Calculated properties

| crystal | symmetry | case | method | remark | result | experiment |
|---|---|---|---|---|---|---|
| intermetallic WNi₂Al | Fm3̄m, cubic | under an applied pressure of 12 GPa | PBEsol | - | calculated energy band gap 0.0 eV | - |
| potassium indium selenide KInSe₂ | I4̄2d, tetragonal | - | LDA | doubtful: it includes the strain energy of another functional's geometry | E_f -0.8 eV atom⁻¹ | - |
| Ge3 Pb1 S4 | Pm, monoclinic | fixed PbGe₃Se₄ cell | r2SCAN+rVV10 | - | directionally averaged hole effective mass (harmonic mean) 1.615 m0 | - |
| hafnium zirconium tantalum oxide HfZrTa₂O₈ | Pm, monoclinic | -4.5% axial strain in the [100] direction | r2SCAN | - | calculated energy band gap 0.0 eV | - |
| Al3 As2 P1 | P3m1, trigonal | ε_biax = +1.5% in the (0001) plane | HSE06@PBE | - | calculated energy band gap 2.1 eV | - |
| cotunnite-type MgH₂ | - | - | r2SCAN | - | average volume per atom 8 Å³/atom | MgH2 (P42/mnm): volume = 10.27 Å³/atom (diffraction) |
| intermetallic NiCu₃ | C2/m, monoclinic | ε_biax = +2.25% in the (001) plane | MACE-MPA-0 (machine-learned potential) | - | average volume per atom 12 Å³/atom | - |
| VOS | Pmn21 | - | vdW-DF | doubtful: it includes the strain energy of another functional's geometry | E_f -1.6 eV atom⁻¹ | - |
| aluminum tin telluride AlSnTe₂ | P4/mmm, tetragonal | - | LDA | - | DOS near E_F (about ±0.2 eV) 0.428 states/eV per atom; mean Fermi speed 5.896 10⁵ m/s | - |
| zirconium titanium palladium silicide Zr₂TiPdSi₄ | Pm, monoclinic | ε_biax = -1.2% in the (010) plane | r2SCAN | - | DOS near E_F (about ±0.2 eV) 0.452 states/eV per atom; energy difference ΔE with respect to the unstrained lattice 2.608 meV per atom; average of the two in-plane principal stresses (tension taken as positive) -2.193 GPa | - |
| GeSi2C2Sn | P3m1 | +1.5% biaxial strain in the (0001) plane | PET-OMat-S (machine-learned potential) | - | average volume per atom 16 Å³/atom | - |
| lanthanum yttrium oxide La₄Y₂O₉ | R3, rhombohedral | - | r2SCAN | - | c33 143.6 GPa; c44 64.99 GPa; ν_H 0.366; longitudinal sound speed in the polycrystalline material 5.310 km/s; isotropic aggregate V_S 2.443 km/s; Debye temperature derived from elastic moduli 328.8 K | - |